First-principles data

According to TM, the (110) surface of Cs2HfCl4Br2 (C2/m) (12.7 Å film) has a calculated band gap of 3.89 eV.
At the HSE03 level, the (001) surface of Ba2MnO4 (I4/mmm) (13.1 Å film) (remark: not the ground state; doubtful) shows a calculated band gap of 0.33 eV.
According to HSEsol, the (110) facet of VSnS4 (Imma) (9.8 Å thick layer) has a calculated band gap of 0.00 eV.
At the DFT-LDA level, the (001) surface of SrPd4Si2 (P42/mnm) (5.6 Å film) shows a calculated band gap of 0.00 eV.
At the GGA-PBEsol level, a (100) surface slab of Co2PtNi3Al6 (~12 Å thick ({102} of the parent tetragonal lattice), outermost Co replaced by Cu) shows a calculated band gap of 0.00 eV.
According to BEEF-vdW, LaAgZn2 (Pnma) has a calculated band gap of 0.00 eV.
According to HSE, SrScAgTe3 (Cmcm) has a calculated band gap of 1.15 eV.
According to PBEsol+DMFT, the (100) facet of CuMoO4-III (9.3 Å thick layer) (remark: not the ground state) has a calculated band gap of 0.00 eV.
According to r²SCAN, the (110) facet of B2NP (Pmc2_1) (12.5 Å thick layer) has a calculated band gap of 1.26 eV.
According to HSE, the (11-20) facet of RbBrF6 (R-3m) (7.8 Å thick layer) has a calculated band gap of 5.39 eV.
According to GGA-PBEsol, the (001) facet of Sn3Ge4 (C2/m) (H-passivated thin film, t = 12.8 Å) has a calculated band gap of 0.36 eV.
At the GGA-PBEsol level, TaNbAu4 (Cmmm) shows a calculated band gap of 0.00 eV.
At the HSE level, the (101) surface of Ba2Cu3BiO6 (P4/mmm) (3.7 Å film) shows a calculated band gap of 0.00 eV.
According to WC, the (110) surface of AuO (P21/c) (7.8 Å film) has a calculated band gap of 0.00 eV.
According to HSE, Zn2NBr (Pna21) has a calculated band gap of 3.34 eV. Experiment gives Zn2NBr (Pna21) a band gap of 3.28 eV.
According to r²SCAN, a (110) surface slab of Ta4WMo (with a thickness of about 9 Å) has a calculated band gap of 0.00 eV.
At the r²SCAN+rVV10 level, the (001) facet of WNiSi (Pnma) (10.4 Å thick layer) shows a calculated band gap of 0.00 eV.
At the HISS+SOC level, a sheet of MgTeMoO6 (P21212) (2 layers) shows a calculated band gap of 4.71 eV.
At the HSE level, TaTiCo5Ru (Pmm2) shows a calculated band gap of 0.00 eV.
According to HSE, Pt4Pd5Ge4 (I4/m) has a calculated band gap of 0.00 eV.
According to r²SCAN+SOC, the (11-20) facet of ZnSnSbBi (R3m) (9.1 Å thick layer) has a calculated band gap of 0.00 eV.
At the HSE03 level, the (11-20) facet of Pt2NiCuAl6 (P3m1) (8.3 Å thick layer) shows a calculated band gap of 0.00 eV.
At the GGA-PBEsol level, the (100) facet of tetragonal CePdAl3 (4.3 Å thick layer) shows a calculated band gap of 0.00 eV. Experimentally, bulk CePdAl3 (alloy, I4mm) has a band gap of 0 eV (metallic, no gap).
At the B3PW91 level, LuScH2O2Se2 (Pm) shows a calculated band gap of 3.03 eV.